DFT results

We ran PBEsol on CuAu-ordered Ga2PAs (P-4m2) (+1% uniaxial strain along [001], other dimensions held) and found that its calculated band gap Eg is 0.96 eV. Experiment gives unstrained Ga2PAs (alloy, F-43m) a band gap of 2.0 eV (300 K).
We ran HSE06@PBE on Ga3P2As (No. 44) (+2.4% [001] uniaxial strain) and found that its calculated band gap Eg is 1.69 eV.
When HfVN2 (No. 166) is calculated with TPSS, the calculated band gap Eg is 0.00 eV.
We ran PBEsol on Zr2CN (R-3m) (-1.5% uniaxial strain along [11-20]) and found that its calculated band gap Eg is 0.00 eV.